Computed values

We ran WC on zincblende MgSe [#216] and found that its calculated band gap is 2.6 eV. Measurements on it find a band gap of 4.0 eV (zincblende). We ran DFT (PBEsol) on Sc2ZnAl [#123] and found that its calculated band gap is 0.0 eV. When TiNi2Ga [#123] is calculated with HISS, the calculated band gap is 0.0 eV. When LiSrCuF6 [#149] (+2.25% uniaxial strain along [1-100], other dimensions held) is calculated with r2SCAN+D4, the calculated band gap is 2.1 eV. When K4STe [#166] is calculated with PBEsol0, the calculated band gap is 3.5 eV. When Zn5SSe4 [#119] is calculated with DFT (PBEsol), the calculated band gap is 1.3 eV. As measured, ZnS0.2Se0.8 (P63mc) has a band gap of 2.84 eV (nanostructure, UV-vis absorption edge). We ran AM05 on YPt2Ga3 [#191] and found that its calculated band gap is 0.0 eV. When HgIn2SeTe3 [#1] is calculated with vdW-DF-cx, the calculated band gap is 0.5 eV. We ran PBEsol+D3(BJ) on MgZn2F6 [#162] (at 16 GPa) and found that its calculated band gap is 4.7 eV. When BaSb2O6 [#123] (-2% biaxial strain in the (001) plane) is calculated with revTPSS, the calculated band gap is 0.0 eV. We ran AM05 on ZnAl4As4S [#160] and found that its calculated band gap is 1.4 eV. When PbZn3SSe3 [#8] is calculated with DFT (PBEsol), the calculated band gap is 0.9 eV. We ran hybrid DFT (HSE06) on rocksalt NaBr [#225] and found that its calculated band gap is 5.3 eV. When NaBr (Fm-3m) is measured, the band gap is 7.5 eV (rock-salt, approximate). When YTlTe2 [C2/m] is calculated with DFT (LDA), the calculated band gap is 0.3 eV. We ran hybrid DFT (HSE06) on LN-type ZnTiO3 and found that its calculated band gap is 4.6 eV. Experiment gives ZnTiO3 (R-3) a band gap of 3.1 eV. When Co2FeAl [Fm-3m] is calculated with PBEsol+SOC, the calculated band gap is 0.0 eV.